At the MACE-MPA-0 (machine-learned potential) level, Mn8C (space group Fm-3m) shows a shear modulus (Hill average) of 72.06 GPa, a Young's modulus (Hill average) of 190.7 GPa, an elastic constant C11 of 246.8 GPa, an elastic constant C12 of 146.7 GPa, an elastic constant C44 of 91.99 GPa and a Poisson's ratio (Hill average) of 0.324.

According to MACE-MPA-0 (machine-learned potential), hexagonal CdNi5 (space group P-62m) has a shear modulus (Hill average) of 50.34 GPa, a Young's modulus (Hill average) of 133.2 GPa, an elastic constant C11 of 162.7 GPa, an elastic constant C12 of 75.58 GPa, an elastic constant C13 of 111.2 GPa and an elastic constant C33 of 273.2 GPa.

According to PET-OMat-S (machine-learned potential), CrRuFeGa (space group F-43m) has a shear modulus (Hill average) of 82.82 GPa, a Young's modulus (Hill average) of 217.3 GPa, an elastic constant C11 of 276.3 GPa, an elastic constant C12 of 151.0 GPa, an elastic constant C44 of 99.84 GPa and a Poisson's ratio (Hill average) of 0.312.

At the SevenNet-0 (machine-learned potential) level, hexagonal Hf6RhPb2 (space group P-62m) shows a shear modulus (Hill average) of 20.62 GPa, a Young's modulus (Hill average) of 58.12 GPa, an elastic constant C11 of 127.8 GPa, an elastic constant C12 of 97.84 GPa, an elastic constant C13 of 96.58 GPa and an elastic constant C33 of 123.1 GPa.

According to MACE-MPA-0 (machine-learned potential), monoclinic BaHfAs2O8 (space group C2/m) has a shear modulus (Hill average) of 32.56 GPa, a Young's modulus (Hill average) of 80.88 GPa, a Poisson's ratio (Hill average) of 0.242, a longitudinal speed of sound in a polycrystal of 4.413 km/s, a transverse speed of sound in a polycrystal of 2.574 km/s and an elastic Debye temperature of 332.4 K.

At the rigid-ion Morse (force field) level, triclinic CaTiSiGeO7 (space group P1) shows a shear modulus (Hill average) of 68.76 GPa, a Young's modulus (Hill average) of 179.3 GPa, a Poisson's ratio (Hill average) of 0.304, a longitudinal speed of sound in a polycrystal of 8.075 km/s, a transverse speed of sound in a polycrystal of 4.284 km/s and an elastic Debye temperature of 620.7 K.

According to CHGNet 0.3.0 (machine-learned potential), trigonal Cu2VAlO4 (space group P-3m1) has a shear modulus (Hill average) of 33.90 GPa, a Young's modulus (Hill average) of 93.94 GPa, an elastic constant C11 of 164.9 GPa, an elastic constant C12 of 89.57 GPa, an elastic constant C13 of 102.9 GPa and an elastic constant C33 of 409.0 GPa.

At the Stillinger-Weber (force field) level, rhombohedral Hg2Zn3Se4Te (space group R3m) shows a shear modulus (Hill average) of 25.19 GPa, a Young's modulus (Hill average) of 66.76 GPa, an elastic constant C11 of 106.5 GPa, an elastic constant C12 of 49.91 GPa, an elastic constant C13 of 41.53 GPa and an elastic constant C33 of 95.96 GPa.

According to PET-OMat-S (machine-learned potential), CoAgBi6 (space group R-3) has a shear modulus (Hill average) of 7.18 GPa, a Young's modulus (Hill average) of 20.59 GPa, an elastic constant C11 of 67.75 GPa, an elastic constant C12 of 55.42 GPa, an elastic constant C13 of 42.93 GPa and an elastic constant C33 of 56.34 GPa.

According to MACE-MPA-0 (machine-learned potential), trigonal PbMg2Cl6 (space group P-31m) has a shear modulus (Hill average) of 14.57 GPa, a Young's modulus (Hill average) of 37.82 GPa, an elastic constant C11 of 54.99 GPa, an elastic constant C12 of 24.90 GPa, an elastic constant C13 of 21.21 GPa and an elastic constant C33 of 40.86 GPa.

At the MACE-MPA-0+D3(BJ) (machine-learned potential) level, InScGe2O7 (space group C2) shows a shear modulus (Hill average) of 48.79 GPa, a Young's modulus (Hill average) of 130.9 GPa, a Poisson's ratio (Hill average) of 0.342, a longitudinal speed of sound in a polycrystal of 6.459 km/s, a transverse speed of sound in a polycrystal of 3.168 km/s and an elastic Debye temperature of 451.1 K.

According to GGA-PBEsol, monoclinic Ca2BiSbO6 (space group C2/m) has a shear modulus (Hill average) of 52.12 GPa, a Young's modulus (Hill average) of 138.7 GPa, a Poisson's ratio (Hill average) of 0.331, a longitudinal speed of sound in a polycrystal of 5.835 km/s and a transverse speed of sound in a polycrystal of 2.936 km/s.

At the optB88-vdW level, hexagonal CaSe (space group P63/mmc) shows a shear modulus (Hill average) of 33.06 GPa, a Young's modulus (Hill average) of 81.23 GPa, an elastic constant C11 of 90.06 GPa, an elastic constant C12 of 33.17 GPa and an elastic constant C13 of 21.78 GPa.

According to MACE-MPA-0 (machine-learned potential), Ir5NiSi6 (space group C2/m) has a shear modulus (Hill average) of 48.06 GPa, a Young's modulus (Hill average) of 133.9 GPa, a Poisson's ratio (Hill average) of 0.393, a longitudinal speed of sound in a polycrystal of 4.759 km/s, a transverse speed of sound in a polycrystal of 1.999 km/s and an elastic Debye temperature of 281.5 K.

At the rVV10 level, triclinic C7H7IN2O (space group P-1) shows a shear modulus (Hill average) of 4.78 GPa, a Young's modulus (Hill average) of 12.79 GPa and a Poisson's ratio (Hill average) of 0.338.

At the MACE-MPA-0 (machine-learned potential) level, tetragonal MnInAl2 (space group I4/mmm) shows a shear modulus (Hill average) of 22.07 GPa, a Young's modulus (Hill average) of 59.63 GPa, an elastic constant C11 of 100.6 GPa, an elastic constant C12 of 73.46 GPa, an elastic constant C13 of 32.34 GPa and an elastic constant C33 of 123.8 GPa.

According to PET-OMat-S (machine-learned potential), monoclinic SrMnNiGe2 (space group C2) has a shear modulus (Hill average) of 34.20 GPa, a Young's modulus (Hill average) of 83.27 GPa, a highest zone-centre vibration of the computed cell of 257.5 cm⁻¹, an energy relative to the I-4m2 order of 19.45 meV/atom, a Poisson's ratio (Hill average) of 0.217 and a longitudinal speed of sound in a polycrystal of 3.915 km/s.

According to MACE-MPA-0 (machine-learned potential), hexagonal VIrSi (space group P-62m) has a shear modulus (Hill average) of 98.93 GPa, a Young's modulus (Hill average) of 258.3 GPa, an elastic constant C11 of 353.8 GPa, an elastic constant C12 of 144.0 GPa, an elastic constant C13 of 175.0 GPa and an elastic constant C33 of 296.2 GPa.

According to PET-OMat-S (machine-learned potential), monoclinic RbKGe2H6 (space group Pm) has a shear modulus (Hill average) of 6.63 GPa, a Young's modulus (Hill average) of 16.26 GPa, a Poisson's ratio (Hill average) of 0.226, a longitudinal speed of sound in a polycrystal of 2.767 km/s, a transverse speed of sound in a polycrystal of 1.646 km/s and an elastic Debye temperature of 204.3 K.

According to N12, CoSb2O6 (space group P-31m) has a shear modulus (Hill average) of 60.19 GPa, a Young's modulus (Hill average) of 158.3 GPa, an elastic constant C11 of 302.7 GPa, an elastic constant C12 of 155.7 GPa, an elastic constant C13 of 76.01 GPa and an elastic constant C33 of 163.8 GPa.

According to HSE, Rh7Zn (space group Fm-3m) has a shear modulus (Hill average) of 140.4 GPa, a Young's modulus (Hill average) of 358.2 GPa, an elastic constant C11 of 404.6 GPa, an elastic constant C12 of 197.1 GPa, an elastic constant C44 of 171.9 GPa and a Poisson's ratio (Hill average) of 0.276.

According to MACE-MPA-0 (machine-learned potential), monoclinic YbYO4 (space group Cm) has a shear modulus (Hill average) of 42.03 GPa, a Young's modulus (Hill average) of 112.0 GPa, a Poisson's ratio (Hill average) of 0.333, a longitudinal speed of sound in a polycrystal of 4.995 km/s, a transverse speed of sound in a polycrystal of 2.501 km/s and an elastic Debye temperature of 351.4 K.

According to PET-MAD-S 1.6 (machine-learned potential), trigonal RaAs2O6 (space group P-31m) has a shear modulus (Hill average) of 54.85 GPa, a Young's modulus (Hill average) of 140.4 GPa, an elastic constant C11 of 225.2 GPa, an elastic constant C12 of 80.38 GPa, an elastic constant C13 of 61.05 GPa and an elastic constant C33 of 136.6 GPa.

At the PET-OMat-S (machine-learned potential) level, orthorhombic RuCo (space group Pmma) shows a shear modulus (Hill average) of 126.0 GPa, a Young's modulus (Hill average) of 319.4 GPa, a Poisson's ratio (Hill average) of 0.268, a longitudinal speed of sound in a polycrystal of 6.020 km/s, a transverse speed of sound in a polycrystal of 3.389 km/s and an elastic Debye temperature of 488.8 K.

At the PET-OMAD-S (machine-learned potential) level, tetragonal W5As4 (space group I4/m) shows a shear modulus (Hill average) of 92.46 GPa, a Young's modulus (Hill average) of 236.0 GPa, an elastic constant C11 of 310.6 GPa, an elastic constant C12 of 118.4 GPa, an elastic constant C13 of 116.7 GPa and an elastic constant C33 of 261.9 GPa.

According to GGA-PBEsol, MgAl2P2 (space group P63/mmc) has a shear modulus (Hill average) of 45.32 GPa, a Young's modulus (Hill average) of 113.2 GPa, an elastic constant C11 of 148.1 GPa, an elastic constant C12 of 41.27 GPa, an elastic constant C13 of 37.47 GPa and an elastic constant C33 of 146.7 GPa.

According to PET-OMat-S (machine-learned potential), Cu2MnGeS4 (space group I-42m) has a shear modulus (Hill average) of 28.48 GPa, a Young's modulus (Hill average) of 75.57 GPa, an elastic constant C11 of 97.15 GPa, an elastic constant C12 of 67.14 GPa, an elastic constant C13 of 57.97 GPa and an elastic constant C33 of 94.51 GPa.

At the MACE-MPA-0 (machine-learned potential) level, LuCu7O12 (space group Im-3) shows a shear modulus (Hill average) of 59.00 GPa, a Young's modulus (Hill average) of 159.5 GPa, an elastic constant C11 of 244.2 GPa, an elastic constant C12 of 147.5 GPa, an elastic constant C44 of 67.43 GPa and a Poisson's ratio (Hill average) of 0.352.

At the MACE-MPA-0 (machine-learned potential) level, rhombohedral InCoS2 (space group R-3m) shows a shear modulus (Hill average) of 14.27 GPa, a Young's modulus (Hill average) of 38.72 GPa, an elastic constant C11 of 79.88 GPa, an elastic constant C12 of 39.61 GPa, an elastic constant C13 of 26.61 GPa and an elastic constant C33 of 65.07 GPa.

At the SevenNet-l3i5 (machine-learned potential) level, AgSbTe2 (space group Cmmm) shows a shear modulus (Hill average) of 11.88 GPa, a Young's modulus (Hill average) of 32.56 GPa, an energy relative to the Amm2 structure of 31.32 meV/atom, a Poisson's ratio (Hill average) of 0.370, a longitudinal speed of sound in a polycrystal of 2.853 km/s and a transverse speed of sound in a polycrystal of 1.296 km/s. When AgSbTe2 (alloy, Fm-3m) is measured, the longitudinal speed of sound is 2.758 km/s (97% dense, ultrasonic pulse-echo) and the transverse speed of sound is 1.629 km/s (97% dense, ultrasonic pulse-echo).

At the SevenNet-l3i5 (machine-learned potential) level, orthorhombic TaPt2Pd (space group Pmmn) shows a shear modulus (Hill average) of 53.78 GPa, a Young's modulus (Hill average) of 150.8 GPa, a Poisson's ratio (Hill average) of 0.402, a longitudinal speed of sound in a polycrystal of 4.309 km/s, a transverse speed of sound in a polycrystal of 1.742 km/s and an elastic Debye temperature of 233.7 K.

According to GGA-PBEsol, rhombohedral MnTiBr6 (space group R-3) has a shear modulus (Hill average) of 19.91 GPa, a Young's modulus (Hill average) of 47.87 GPa, an elastic constant C11 of 47.03 GPa, an elastic constant C12 of 8.66 GPa, an elastic constant C13 of 17.95 GPa and an elastic constant C33 of 64.17 GPa.